Simulation summary

| crystal | space group | case | theory | remark | result | expt. |
|---|---|---|---|---|---|---|
| NbW3S7Te | P3m1 | - | GFN1-xTB (tight binding) | without LO-TO splitting | highest Γ-point phonon frequency 443 cm-1 | - |
| RuSn2 | P4/mmm | - | DFT-r2SCAN | - | density 9.075 g/cm³; ⟨d_NN⟩ 2.779 Å; a 3.178 Å; c 6.131 Å; mean Sn-site bond distance (CN = 5) 2.796 Å | - |
| silver aluminate | #33 | (001) in-plane biaxial strain of -0.5% | DFT-r2SCAN | - | a 5.365 Å; unit-cell parameter b 6.933 Å; c 5.449 Å; density 5.467 g/cm³; ⟨d_NN⟩ 1.902 Å; minimum first-shell distance around O 1.754 Å | AgAlO2 (Pna21): a = 5.431, b = 6.98, c = 5.375 Å (diffraction, on the paper's own axes) |
| ZrNi4In | F-43m | - | DFT-PBEsol | - | volume per atom 13.3 A^3/atom | - |
| Ni₂Ir₄GaAl | #123 | - | r2SCAN+rVV10 | - | net magnetic moment μ 0.49 Bohr magnetons per atom | - |
| chalcopyrite AgGaS2 | I-42d | - | DFT-PBEsol | - | a 5.651 Å; density 4.793 g/cm³; ⟨d_NN⟩ 2.341 Å | a = 5.74, c = 10.26 Å (powder XRD), density = 4.72 g/cm³ (chalcopyrite, X-ray) |
| Dy₂RePt₃Si₄ | #115 | - | MACE-MPA-0 (machine-learned potential) | - | formation enthalpy -0.99 eV per atom | - |
| Hf4Ta4Ti7Mn | P-43m | on the lattice of Hf4Ta4MnRu7 | DFT-HSE06 | - | calculated bandgap energy 0.00 eV | - |
| RuCo6Ag3 | P3m1 | +2.4% uniaxial strain along [1-100] | DFT-r2SCAN | - | calculated bandgap energy 0.00 eV | - |
| Ca₂LaIn₉ | #139 | ordered I4/mmm structure with 56% unlike-atom pairs | DFT-PBEsol | - | density of states N(E) averaged over approximately E_F ± 0.4 eV 0.501 states/eV per atom; energy relative to the P4/mmm ordering 2.998 meV atom⁻¹ | - |
| bismuth monosulfide | #164 | shear strain of +3.6% between the [1-100] and [0001] directions | rev-vdW-DF2 | - | strain energy per atom 2.692 meV atom⁻¹; shear stress component 0.897 GPa | - |
| Zn₃S₂Se | #186 | external pressure of 2 GPa | evGW@r2SCAN | - | calculated bandgap energy 3.48 eV | - |